Within HSE, Cu2NiO4 (space group C2/c) is found to have an electronic part of the relative permittivity (εel) of 8.63, an optical refractive index of 2.94, a birefringence Δn of 0.667, a reflectivity below the band gap of 0.242 and an αel of 11.6 Å³ per formula unit.
monoclinic YScO2(O2) (space group Cm) was studied in r²SCAN, where its electronic part of the relative permittivity (εel) equals 4.19, its ionic permittivity equals 8.66, its optical refractive index equals 2.05, its birefringence Δn equals 0.171, its reflectivity below the band gap equals 0.118 and its αel equals 8.66 Å³ per formula unit.
sodalite-type Mg4P6N12S was studied in r²SCAN, where its electronic part of the relative permittivity (εel) equals 3.69, its ionic permittivity equals 3.71, its optical refractive index equals 1.92, its birefringence Δn equals 0.000, its reflectivity below the band gap equals 0.099 and its αel equals 32.1 Å³ per formula unit.
MnSb2O6 (space group P-31m) was studied in r2SCAN+U and HSE06, where its electronic part of the relative permittivity (εel) equals 3.68, its ionic permittivity equals 7.00, its optical refractive index equals 1.92, its birefringence Δn equals 0.163, its reflectivity below the band gap equals 0.099 and its αel equals 12.4 Å³ per formula unit.
Within r2SCAN and r2SCAN+rVV10, rock-salt CsCl (space group Fm-3m) is found to have an electronic part of the relative permittivity (εel) of 2.37, an ionic permittivity of 2.68, an optical refractive index of 1.54, a birefringence Δn of 0.000, a reflectivity below the band gap of 0.045 and an αel of 6.20 Å³ per formula unit. As measured, it has a refractive index of 1.543 (rock-salt, at 486 nm, high-temperature phase). As measured, CsCl (Pm-3m) has an electronic permittivity of 2.62 (square of refractive index).
monoclinic BaIn2O4 (space group P21/m) was studied in r²SCAN, where its electronic part of the relative permittivity (εel) equals 3.92, its ionic permittivity equals 8.54, its optical refractive index equals 1.98, its birefringence Δn equals 0.046, its reflectivity below the band gap equals 0.108 and its αel equals 13.0 Å³ per formula unit.
rhombohedral CuGeAsS (space group R3m) was studied in HSE, where its electronic part of the relative permittivity (εel) equals 11.2, its optical refractive index equals 3.34, its birefringence Δn equals 0.039, its reflectivity below the band gap equals 0.291 and its αel equals 14.8 Å³ per formula unit.
Within r²SCAN, orthorhombic KNa2AuO2 (space group Pnnm) is found to have an electronic part of the relative permittivity (εel) of 3.38, an ionic permittivity of 5.28, an optical refractive index of 1.84, a birefringence Δn of 0.067, a reflectivity below the band gap of 0.087 and an αel of 11.3 Å³ per formula unit.
monoclinic CaGeVO5 (space group C2/c) was studied in r2SCAN+U and HSE06 (remark: has imaginary modes), where its electronic part of the relative permittivity (εel) equals 4.32, its optical refractive index equals 2.08, its birefringence Δn equals 0.306, its reflectivity below the band gap equals 0.123, its αel equals 11.9 Å³ per formula unit and its highest longitudinal-optic (LO) polar mode frequency equals 885 1/cm.
Within HSE, triclinic Bi2MnInO6 (space group P1) is found to have an electronic part of the relative permittivity (εel) of 5.43, an optical refractive index of 2.33, a birefringence Δn of 0.184, a reflectivity below the band gap of 0.160 and an αel of 19.4 Å³ per formula unit.
monoclinic GaAl2N3 (space group Cc) was studied in r²SCAN, where its electronic part of the relative permittivity (εel) equals 4.61, its ionic permittivity equals 3.95, its optical refractive index equals 2.15, its birefringence Δn equals 0.002, its reflectivity below the band gap equals 0.133 and its αel equals 8.40 Å³ per formula unit. In the lab, GaAl2N3 (alloy, P63mc) shows a refractive index of 2.176 (film, in the basal plane, prism coupling at 632.8 nm).
monoclinic Ca4SmO(BO3)3 (space group Cm) was studied in HSE, where its electronic part of the relative permittivity (εel) equals 2.90, its optical refractive index equals 1.70, its birefringence Δn equals 0.034, its reflectivity below the band gap equals 0.068 and its αel equals 21.0 Å³ per formula unit.
trigonal SnGeSiO6 (space group P312) was studied in HSE, where its electronic part of the relative permittivity (εel) equals 3.72, its optical refractive index equals 1.93, its birefringence Δn equals 0.035, its reflectivity below the band gap equals 0.101 and its αel equals 9.80 Å³ per formula unit.
cubic PrAlO3 was studied in HSE, where its electronic part of the relative permittivity (εel) equals 4.21, its optical refractive index equals 2.05, its birefringence Δn equals 0.000, its reflectivity below the band gap equals 0.119 and its αel equals 6.58 Å³ per formula unit.
Within HSE, orthorhombic RbB3O5 (space group P212121) is found to have an electronic part of the relative permittivity (εel) of 2.29, an optical refractive index of 1.51, a birefringence Δn of 0.089, a reflectivity below the band gap of 0.042 and an αel of 8.28 Å³ per formula unit.
Within r2SCAN and r2SCAN+rVV10, tetragonal InAlSb2 (space group I-42d) is found to have an electronic part of the relative permittivity (εel) of 12.0, an ionic permittivity of 1.75, an optical refractive index of 3.46, a birefringence Δn of 0.030, a reflectivity below the band gap of 0.305 and an αel of 23.8 Å³ per formula unit.
Within HSE, triclinic BaDyFe4O7 (space group P1) is found to have an electronic part of the relative permittivity (εel) of 4.39, an optical refractive index of 2.09, a birefringence Δn of 0.129, a reflectivity below the band gap of 0.125 and an αel of 22.8 Å³ per formula unit.
rhombohedral BaSeF6 (space group R-3m) was studied in r²SCAN (remark: has imaginary modes), where its electronic part of the relative permittivity (εel) equals 2.72, its optical refractive index equals 1.65, its birefringence Δn equals 0.057, its reflectivity below the band gap equals 0.060, its αel equals 10.3 Å³ per formula unit and its highest longitudinal-optic (LO) polar mode frequency equals 530 1/cm.
Sr2Zn(BO3)2 (space group C2/m) was studied in HSE, where its electronic part of the relative permittivity (εel) equals 3.10, its optical refractive index equals 1.76, its birefringence Δn equals 0.078, its reflectivity below the band gap equals 0.076 and its αel equals 12.4 Å³ per formula unit.
epsilon-Ag2V4O11 (space group C2/m) was studied in HSE, where its electronic part of the relative permittivity (εel) equals 5.43, its optical refractive index equals 2.33, its birefringence Δn equals 0.166, its reflectivity below the band gap equals 0.160 and its αel equals 29.0 Å³ per formula unit.
PaOBr3 (space group C2/m) was studied in HSE, where its electronic part of the relative permittivity (εel) equals 3.87, its optical refractive index equals 1.97, its birefringence Δn equals 0.141, its reflectivity below the band gap equals 0.106 and its αel equals 16.8 Å³ per formula unit.
monoclinic Sr6CoRu2O12 (space group C2/m) was studied in r2SCAN+U and PBEsol+U, where its electronic part of the relative permittivity (εel) equals 6.88, its ionic permittivity equals 14.0, its optical refractive index equals 2.62, its birefringence Δn equals 0.402, its reflectivity below the band gap equals 0.201 and its αel equals 45.8 Å³ per formula unit.
orthorhombic LaMg2TaN4 (space group Pmn21) was studied in r²SCAN, where its electronic part of the relative permittivity (εel) equals 5.42, its ionic permittivity equals 7.37, its optical refractive index equals 2.33, its birefringence Δn equals 0.138, its reflectivity below the band gap equals 0.159 and its αel equals 17.1 Å³ per formula unit.
Within HSE, triclinic La4Zr3O12 (space group P-1) is found to have an electronic part of the relative permittivity (εel) of 4.07, an optical refractive index of 2.02, a birefringence Δn of 0.049, a reflectivity below the band gap of 0.114 and an αel of 34.4 Å³ per formula unit.
orthorhombic MgCdTe2 (space group Pmc21) was studied in r2SCAN and r2SCAN+rVV10, where its electronic part of the relative permittivity (εel) equals 5.97, its ionic permittivity equals 2.58, its optical refractive index equals 2.44, its birefringence Δn equals 0.025, its reflectivity below the band gap equals 0.176 and its αel equals 20.3 Å³ per formula unit.
B6P (space group R-3m) was studied in HSE, where its electronic part of the relative permittivity (εel) equals 6.99, its optical refractive index equals 2.64, its birefringence Δn equals 0.001, its reflectivity below the band gap equals 0.204 and its αel equals 9.71 Å³ per formula unit. Experimentally, it has a refractive index of 2.8 (at 589 nm, in the basal plane, 300 K).
triclinic V5W3O20 (space group P1) was studied in HSE, where its electronic part of the relative permittivity (εel) equals 4.59, its optical refractive index equals 2.14, its birefringence Δn equals 0.151, its reflectivity below the band gap equals 0.132 and its αel equals 46.2 Å³ per formula unit.
tetragonal BeAl2SiN4 (space group I-42m) was studied in r²SCAN, where its electronic part of the relative permittivity (εel) equals 4.26, its ionic permittivity equals 4.32, its optical refractive index equals 2.07, its birefringence Δn equals 0.001, its reflectivity below the band gap equals 0.121 and its αel equals 9.36 Å³ per formula unit.
alpha-Zn2V2O7 was studied in r²SCAN, where its electronic part of the relative permittivity (εel) equals 4.15, its ionic permittivity equals 5.29, its optical refractive index equals 2.04, its birefringence Δn equals 0.058, its reflectivity below the band gap equals 0.117 and its αel equals 17.7 Å³ per formula unit.
Within HSE, orthorhombic La2WO6 (space group Pmn21) is found to have an electronic part of the relative permittivity (εel) of 4.03, an optical refractive index of 2.01, a birefringence Δn of 0.016, a reflectivity below the band gap of 0.112 and an αel of 16.3 Å³ per formula unit.
tetragonal CuMg2AlSe4 (space group I-42m) was studied in HSE, where its electronic part of the relative permittivity (εel) equals 5.14, its optical refractive index equals 2.27, its birefringence Δn equals 0.044, its reflectivity below the band gap equals 0.150 and its αel equals 26.4 Å³ per formula unit.
monoclinic Cu2HfTe2S (space group C2/m) was studied in r²SCAN, where its electronic part of the relative permittivity (εel) equals 11.0, its ionic permittivity equals 3.02, its optical refractive index equals 3.32, its birefringence Δn equals 0.519, its reflectivity below the band gap equals 0.288 and its αel equals 25.6 Å³ per formula unit.